Simulation summary

Crystal, Symmetry, System, Functional, Result, observed
CdCl2, R-3m, "two-dimensional crystal, 3L", r2SCAN+D3(BJ), computed bandgap energy 4.4 eV, "bulk CdCl2 (R-3m): band gap 6.4 eV (single crystal, near-normal-incidence reflectance)"
ZrSnPt3Se10, P3m1, "neutral Pt monovacancy (site 2 of 3), 45 atoms per supercell", r2SCAN+D3(BJ)-ATM, N(E) within ~0.4 eV of EF 0.286 states/eV per atom, -